First-principles data

As measured, TmOI (P4/nmm) has a volume of 23.08 Å³/atom (diffraction).
Task: estimate the r2SCAN+rVV10 result for TmOI in P4/nmm.
Answer: volume 22.6 Å³ per atom

Task: estimate the r2SCAN+rVV10 result for cubic CaInSe$_{2}$ in Fd$\bar{3}$m.
Answer: volume 25.9 Å³ per atom

Experimentally, NbSbO4 (Pna21) has a volume of 13.47 Å³/atom (diffraction).
Task: estimate the DFT-r2SCAN result for stibiocolumbite (NbSbO$_{4}$).
Answer: volume 13.6 Å³ per atom

Task: estimate the DFT-r2SCAN result for monoclinic Zn$_{2}$SiS$_{2}$ in Cm.
Answer: volume 19.7 Å³ per atom

Q: What does r2SCAN+rVV10 give for cubic Mg$_{8}$O in F$\bar{4}$3m?
A: The volume is 21.0 Å³ per atom.

When Ba2N (R-3m) is measured, the volume is 35.03 Å³/atom (293 K, diffraction).
Task: estimate the rev-vdW-DF2 result for hexagonal Ba$_{2}$N in P$\bar{6}$m2.
Answer: volume 33.7 Å³ per atom

Task: estimate the DFT-r2SCAN result for tetragonal Nb$_{4}$SiSb$_{2}$ in I4/mcm.
Answer: volume 19.2 Å³ per atom

Q: What does r2SCAN+rVV10 give for Cs2CdGeSe4 in C2/c?
A: The volume is 33.7 Å³ per atom.